First-principles data

We ran BEEF-vdW on Pt$_{6}$BSi$_{17}$P$_{12}$ (space group No. 1) and found that its calculated largest energy gap near the Fermi level is 0.530 eV and its calculated energy separation between the highest filled and lowest empty states is 0.000 eV.
When Zr$_{2}$SnS$_{6}$ (space group No. 164) is calculated with rVV10, the calculated largest energy gap near the Fermi level is 0.799 eV and the calculated energy separation between the highest filled and lowest empty states is 0.799 eV.
We ran DD-RSH-CAM on neutral antisite lanthanum on the tellurium sublattice in Ba$_{2}$La$_{2}$NiTe$_{2}$O$_{12}$ (space group No. 148) (38-atom cell) and found that its calculated largest energy gap near the Fermi level is 1.310 eV, its calculated energy separation between the highest filled and lowest empty states is 0.000 eV, its total magnetic moment per cell is 5 Bohr magnetons and its max. atomic spin moment m$_{s}$ is 1.857 Bohr magnetons.
When Li$_{2}$CrCl$_{4}$ (space group No. 15) is calculated with DFT (r2SCAN) (remark: not the ground state), the calculated largest energy gap near the Fermi level is 1.268 eV and the calculated energy separation between the highest filled and lowest empty states is 1.049 eV.
We ran hybrid DFT (HSE06) on Ti$_{3}$Si$_{5}$C$_{8}$ (space group No. 156) and found that its calculated largest energy gap near the Fermi level is 1.422 eV and its calculated energy separation between the highest filled and lowest empty states is 1.422 eV.
We ran HISS on lithium replacing silicon (site 1 of 2) in α-Si$_{3}$N$_{4}$ (1 in 24) and found that its calculated largest energy gap near the Fermi level is 3.892 eV, its calculated energy separation between the highest filled and lowest empty states is 2.111 eV, its total magnetic moment per cell is 3 Bohr magnetons and its max. atomic spin moment m$_{s}$ is 0.617 Bohr magnetons. Measurements on undoped Si3N4 (P31c) find an optical gap of 5.6 eV (powder, diffuse reflectance edge).
When a neutral O interstitial in InSbCl6 (space group P312) (24-atom cell) is calculated with HSE06+D3(BJ), the calculated largest energy gap near the Fermi level is 3.651 eV and the calculated energy separation between the highest filled and lowest empty states is 3.651 eV.
When nitrogen replacing oxygen (next to 2 H) in H$_{2}$FePO$_{5}$ (space group No. 15) (3.33% N) is calculated with B3LYP (remark: not the ground state), the calculated largest energy gap near the Fermi level is 1.819 eV, the calculated energy separation between the highest filled and lowest empty states is 1.819 eV, the total magnetic moment per cell is 29 Bohr magnetons and the max. atomic spin moment m$_{s}$ is 4.119 Bohr magnetons.
When germanium replacing phosphorus (next to 4 Al) in In$_{3}$Al$_{3}$P$_{2}$As$_{4}$ (space group No. 156) (1 in 6) is calculated with hybrid DFT (HSE06) (remark: doubtful: the k-mesh, or the interpolation on it, may be too coarse), the calculated largest energy gap near the Fermi level is 1.291 eV.
When Hf substituting for Ti in TiO2-II (space group Pbcn) (1 in 16) is calculated with r2SCAN+D3(BJ), the calculated largest energy gap near the Fermi level is 3.121 eV and the calculated energy separation between the highest filled and lowest empty states is 3.121 eV. In the lab, TiO2 (Pbcn) shows a band gap of 3.18 eV (powder, nanostructure, valence-loss EELS and UV-VIS diffuse reflectance).
We ran hybrid DFT (HSE06) on a neutral cesium-site vacancy in Cs$_{2}$PdTeO$_{6}$ (space group No. 164) (30-atom cell) and found that its calculated largest energy gap near the Fermi level is 3.231 eV, its calculated energy separation between the highest filled and lowest empty states is 0.000 eV, its total magnetic moment per cell is 1 Bohr magnetons and its max. atomic spin moment m$_{s}$ is 0.091 Bohr magnetons.
When Cd2SSe (space group I41/amd) is calculated with DFT (r2SCAN), the calculated largest energy gap near the Fermi level is 0.272 eV and the calculated energy separation between the highest filled and lowest empty states is 0.272 eV.
We ran HLE17 on AlSb and found that its calculated largest energy gap near the Fermi level is 1.624 eV and its calculated energy separation between the highest filled and lowest empty states is 1.624 eV. In the lab, it shows a band gap of 1.63 eV (zincblende).
We ran hybrid DFT (HSE06) on phosphorus replacing sulfur (site 2 of 6) in a sheet of W$_{4}$MoS$_{6}$Te$_{4}$ (1 in 18) and found that its calculated largest energy gap near the Fermi level is 1.185 eV, its calculated energy separation between the highest filled and lowest empty states is 0.494 eV, its total magnetic moment per cell is 1 Bohr magnetons and its max. atomic spin moment m$_{s}$ is 0.229 Bohr magnetons.
We ran HSE06+D3(BJ) on Zn$_{2}$In$_{2}$S$_{5}$ (space group No. 160) and found that its calculated largest energy gap near the Fermi level is 1.106 eV and its calculated energy separation between the highest filled and lowest empty states is 1.106 eV. As measured, it has a band gap of 2.5 eV (IIIa, 300 K, direct, E perpendicular to c, reflection).
We ran PBEsol+D3 on Ca$_{3}$Al$_{2}$O$_{6}$ (space group No. 139) and found that its calculated largest energy gap near the Fermi level is 2.475 eV and its calculated energy separation between the highest filled and lowest empty states is 2.475 eV.
We ran DFT-LDA on stannite Cu2CdSnS4 (space group I-42m) and found that its calculated largest energy gap near the Fermi level is 0.379 eV and its calculated energy separation between the highest filled and lowest empty states is 0.022 eV. In the lab, it shows a band gap of 1.38 eV.
When germanium replacing antimony in K$_{2}$Pb$_{2}$AsSb (space group No. 156) (1 in 4) is calculated with hybrid DFT (HSE06), the calculated largest energy gap near the Fermi level is 0.582 eV and the calculated energy separation between the highest filled and lowest empty states is 0.000 eV.
When Zn$_{7}$SSe$_{6}$ (space group No. 44) is calculated with GW (G0W0@r2SCAN), the calculated largest energy gap near the Fermi level is 2.726 eV and the calculated energy separation between the highest filled and lowest empty states is 2.726 eV.
We ran PBE0 on a neutral F interstitial in TlFeF6 (space group R-3) (32-atom cell) (remark: doubtful) and found that its calculated largest energy gap near the Fermi level is 2.620 eV.
We ran GW (G0W0@r2SCAN) on iron replacing silicon (site 1 of 2) in β-B$_{3}$Si (1 in 8) (remark: doubtful) and found that its calculated largest energy gap near the Fermi level is 0.378 eV. In experiments on undoped B3Si (Imma), the band gap is 2.0 eV (diffuse reflectance).
We ran DFT (r2SCAN) on ruthenium replacing beryllium in bromellite (BeO) (25% Ru) and found that its calculated largest energy gap near the Fermi level is 0.806 eV and its calculated energy separation between the highest filled and lowest empty states is 0.146 eV. As measured, undoped BeO (P63mc) has a band gap of 10.5 eV.
We ran r2SCAN0 on Al$_{4}$PAsSb$_{2}$ (space group No. 38) and found that its calculated largest energy gap near the Fermi level is 2.056 eV and its calculated energy separation between the highest filled and lowest empty states is 2.056 eV.
When gallium replacing copper in 3R-LaCuO$_{2}$ (1 in 8) is calculated with DFT (r2SCAN), the calculated largest energy gap near the Fermi level is 1.240 eV and the calculated energy separation between the highest filled and lowest empty states is 1.240 eV.